DFT results

At the PBE+D3(BJ) level, trigonal WReS2Se2 (space group P3m1, No. 156) shows a calculated density of 8.949 g/cm^3, a nearest-neighbor distance averaged over all atoms of 2.443 Å, a lattice parameter along the a axis of 3.186 Å, a unit cell dimension c of 12.50 Å and an average W-site bond length (6 nearest neighbors) of 2.468 Å.

At the PBE level, a sheet of WSnTe4 shows an average DOS within approximately ±0.2 eV of the Fermi level of 0.590 states/eV per atom.

According to r2SCAN+D3(BJ), trigonal Hf2ZrS3Se3 (space group P3m1, No. 156) has a harmonic mean of the directional hole effective masses of 0.280 m0.

At the PBE level, orthorhombic ordered Mg0.25Cd0.25Zn0.5O (space group Amm2, No. 38) (biaxially strained by +2.4% in the (001) plane, cell otherwise fixed) (remark: doubtful) shows a mean clamped-ion dielectric constant of 5.148 and a long-wavelength refractive index n∞ averaged over polarisation directions of 2.269.

According to PBEsol, orthorhombic Nb3MoO8 (space group C222, No. 21) (under uniaxial strain of +1.5% in the [001] direction) has an average DOS within approximately ±0.4 eV of the Fermi level of 0.167 states/eV per atom, an E_strained − E_unstrained of 1.780 meV per atom and a σ_uniaxial (tensile > 0) of 3.487 GPa.

At the TPSS level, face-centered cubic gold shows an average DOS within approximately ±0.2 eV of the Fermi level of 0.283 states/eV per atom, a Fermi-surface average of vF of 13.48 10⁵ m/s, a Voigt–Reuss–Hill shear modulus of 26.80 GPa, a Hill Young's modulus EH of 76.53 GPa, an elastic constant C11 of 196.3 GPa and an elastic constant C12 of 167.7 GPa. In the lab, it shows a shear modulus of 27 GPa (approximate value), a Young's modulus of 78 GPa (fcc), a C11 of 192.5 GPa (single crystal, 300 K) and a C12 of 157 GPa (fcc).

According to PBE, hexagonal titanium arsenide (space group P63/mmc, No. 194) has a cell volume per atom of 17 A^3/atom.

At the PET-OMAD-S (machine-learned potential) level, tetragonal W6PdZn (space group P4/mmm, No. 123) (under uniaxial strain of -2.4% in the [110] direction) shows a cell volume per atom of 15 A^3/atom.

According to PBEsol, HfSiO4 (space group P-6m2) (-1% biaxial strain in the (10-10) plane) has a cell volume per atom of 23 A^3/atom. In experiments on unstrained HfSiO4 (I41/amd), the volume is 10.73 Å³/atom (diffraction).

At the MACE-MPA-0 (machine-learned potential) level, cubic Hf4Ni7Ge6 (space group Im-3m, No. 229) shows an enthalpy of formation of -0.6 eV atom⁻¹.

According to PET-OMat-S (machine-learned potential), Pt2Pd3RuSi3 (space group Pm) (-0.75% uniaxial strain along [100]) has a cell volume per atom of 15 A^3/atom.

At the r2SCAN0 level, Ba2TiPbO6 (space group Fm-3m) shows a computed minimum direct band gap of 3.689 eV.

At the r2SCAN level, α-tin shows a melting temperature of 765.6 K. Experimentally, Sn (I41/amd) has a melting point of 232 °C (bulk).

According to PBE, trigonal ordered NbSe1.5Te0.5 (space group P-3m1, No. 164) (ordered P-3m1 structure with 5% unlike-atom pairs) (remark: doubtful: it includes the strain energy of another functional's geometry) has a configurational energy relative to the ordered P3m1 structure containing 20% unlike pairs of 3.390 meV per atom.

According to RPBE, monoclinic ordered Ga0.5Al0.5N (space group C2, No. 5) has a computed minimum direct band gap of 2.283 eV.

At the PBE level, hexagonal CsScCl3 (space group P63/mmc, No. 194) shows an average DOS within approximately ±0.2 eV of the Fermi level of 0.457 states/eV per atom.

At the PBE level, hcp Mg (space group P63/mmc) (-1% biaxial strain in the (0001) plane) (remark: without LO-TO splitting) shows a highest Γ-point phonon frequency of 256 cm-1. As measured, unstrained Mg (hcp, P63/mmc) has a highest zone-centre phonon of 7.23 THz (290 K, Γ3+ mode, from force-constant fit to measured phonon data).

At the r2SCAN level, tetragonal W2SiC (space group P4/mmm, No. 123) (at the lattice parameters of Ta2SiC) shows an average DOS within approximately ±0.2 eV of the Fermi level of 0.615 states/eV per atom, a Fermi-surface average of vF of 5.136 10⁵ m/s, a Voigt–Reuss–Hill shear modulus of 69.65 GPa, a Hill Young's modulus EH of 186.0 GPa, an elastic constant C11 of 266.1 GPa and an elastic constant C12 of 188.4 GPa.

According to PBE, GeSc4Te7 (space group P-3m1) (+1.6% biaxial strain in the (0001) plane) has a harmonic mean of the directional hole effective masses of 0.498 m0.

According to revTPSS, tetragonal ordered InP0.5As0.5 (space group P-4m2, No. 115) (remark: doubtful: the gap is so narrow that the bands may be inverted) has a harmonic mean of the directional hole effective masses of 0.058 m0.

At the PET-OMAD-S (machine-learned potential) level, hexagonal TaNb2P3 (space group P-6m2, No. 187) shows an enthalpy of formation of -1.1 eV atom⁻¹.

At the MS2 level, hexagonal RhCo (space group P-6m2, No. 187) (biaxially strained by +2% in the (0001) plane) shows an average DOS within approximately ±0.2 eV of the Fermi level of 0.886 states/eV per atom, a Fermi-surface average of vF of 4.035 10⁵ m/s, a spin polarization near the Fermi level of -35.70 % and a maximum local spin moment of 2.088 Bohr magnetons.

According to PBE+D3(BJ), Ga2AlP2N (space group P3m1) (-0.5% biaxial strain in the (11-20) plane) has a cell volume per atom of 17 A^3/atom.

According to PBE, Mn2Sn3Ge (space group I41/amd) has a cell volume per atom of 21 A^3/atom.